{"compound": "ZnAl₂Se₄", "space_group": "#121", "system": "(110) plane strained biaxially by +1%", "method": "PET-MAD-S 1.6+D3(BJ) (machine-learned potential)", "remark": "without LO-TO splitting", "top optical phonon [cm⁻¹]": 413}
{"compound": "D022 NbPd₃", "method": "PET-MAD-S 1.6 (machine-learned potential)", "remark": "without LO-TO splitting", "top optical phonon [cm⁻¹]": 205}
{"compound": "TiCuZnAl", "space_group": "#47", "system": "lattice fixed to that of TiAuZnAl", "method": "PET-OMat-S (machine-learned potential)", "remark": "without LO-TO splitting", "top optical phonon [cm⁻¹]": 293}
{"compound": "HfRhAu₂", "space_group": "#123", "method": "PET-OMat-S (machine-learned potential)", "remark": "without LO-TO splitting", "top optical phonon [cm⁻¹]": 172}
{"compound": "TaPt", "space_group": "P4/mmm", "method": "hybrid DFT (HSE06)", "remark": "without LO-TO splitting", "top optical phonon [cm⁻¹]": 162}
{"compound": "SiO2", "space_group": "Pna21", "method": "DFT (PBEsol)", "remark": "without LO-TO splitting", "top optical phonon [cm⁻¹]": 1175, "measured": "SiO2 (P42/mnm): highest zone-centre phonon = 966.2 cm⁻¹ (Raman)"}
{"compound": "Sn₃S₂Se₄", "space_group": "#164", "method": "DFT (LDA)", "remark": "without LO-TO splitting", "top optical phonon [cm⁻¹]": 327}
{"compound": "Cs₃KRb₂Au₃Br₃", "space_group": "#8", "system": "lattice fixed to that of Cs₃KRb₂Au₃Cl₃", "method": "DFT (PBEsol)", "remark": "without LO-TO splitting", "top optical phonon [cm⁻¹]": 117}